{"formula": "Al2Ga6S9", "sg": "#156", "xc": "HSE06", "calculated energy gap [eV]": 1.77}
{"formula": "alpha-ZrNI", "sg": "Pmmn", "xc": "HSE06 with spin-orbit coupling", "calculated energy gap [eV]": 2.02}
{"formula": "cesium tetrabromopalladate (Cs2PdBr4)", "sg": "#136", "xc": "HSE06", "calculated energy gap [eV]": 2.68}
{"formula": "rock-salt VN", "sg": "Fm-3m", "xc": "PBE", "calculated energy gap [eV]": 0.00, "observed": "band gap 0 eV (NaCl type, a metal, no gap)"}
{"formula": "I5Si2", "sg": "#2", "xc": "r2SCAN+D4", "calculated energy gap [eV]": 2.09}
{"formula": "NbI3Br2", "sg": "P-1", "xc": "HSE06", "calculated energy gap [eV]": 1.63}
{"formula": "CrFe4O12Sr3", "sg": "#5", "xc": "r2SCAN+U", "calculated energy gap [eV]": 1.97}
{"formula": "gallium(I) chloride (GaCl)", "sg": "#225", "xc": "r2SCAN+U+rVV10", "calculated energy gap [eV]": 1.67}
{"formula": "As4CaOs4Sr", "sg": "#65", "xc": "r²SCAN", "calculated energy gap [eV]": 0.00}
{"formula": "rubidium niobate (RbNbO3)", "sg": "#57", "xc": "r²SCAN", "calculated energy gap [eV]": 4.39}
{"formula": "Cs3H5Mg", "sg": "#140", "xc": "GW (G0W0 from HSE06)", "calculated energy gap [eV]": 5.22}
{"formula": "Fe2LuO4", "sg": "#8", "xc": "r2SCAN+U", "calculated energy gap [eV]": 0.00, "observed": "Fe2LuO4 (R-3m): optical gap 0.5 eV (roughly, the onset of charge transfer from Fe²⁺ to Fe³⁺, at an unstated temperature, from optical transmittance, on a single crystal)"}
{"formula": "La2MoO6", "sg": "#5", "xc": "HSE06", "calculated energy gap [eV]": 4.87, "observed": "La2MoO6 (I-42m): band gap 3.65 eV (powder, absorption edge from reflection spectrum)"}
{"formula": "Bi3BrSe4", "sg": "#12", "xc": "HSE06", "calculated energy gap [eV]": 1.57}
{"formula": "Be3HgTe4", "sg": "#121", "xc": "HSE06", "calculated energy gap [eV]": 1.92}
{"formula": "IrMn3Sc2", "sg": "#194", "xc": "r²SCAN", "calculated energy gap [eV]": 0.00}
{"formula": "Rb2HgSiS4", "sg": "I-42m", "xc": "DD-RSH-CAM with spin-orbit coupling", "calculated energy gap [eV]": 4.09}
{"formula": "FeLiNi2Sb2", "sg": "#122", "xc": "r²SCAN", "calculated energy gap [eV]": 0.00}
{"formula": "BiGaO3", "sg": "#161", "xc": "HSE06", "calculated energy gap [eV]": 4.44}
{"formula": "palmierite-type tribarium phosphate", "xc": "G0W0 with spin-orbit coupling", "calculated energy gap [eV]": 8.32}
{"formula": "spinel magnesium cobaltite", "xc": "r2SCAN+U", "calculated energy gap [eV]": 2.83}
{"formula": "mercury gallium telluride (HgGa2Te4)", "sg": "#12", "xc": "HSE06", "calculated energy gap [eV]": 0.92}
{"formula": "Mn2Th3Ge2O4", "sg": "I4/mmm", "xc": "r²SCAN", "calculated energy gap [eV]": 0.00}
{"formula": "Mg2P2O7·2H2O", "sg": "C2", "xc": "DD-r2SCANH", "calculated energy gap [eV]": 10.07}